Task: estimate the r2SCAN+SOC result for AlSc₂LaN₄ (Pmmm) (at the lattice parameters of YSc₂AlN₄).
Answer: density of states within about 0.2 eV of the Fermi level 0.103 states/eV per atom

Q: What does DFT (PBEsol) give for BaSiN₂ (I4̄2d) (+1.6% isotropic strain within the (110) plane)?
A: The volume is 14.4 Å³/atom.
Experiment gives unstrained BaSiN2 (Cmce) a volume of 15.09 Å³/atom (150 K, diffraction).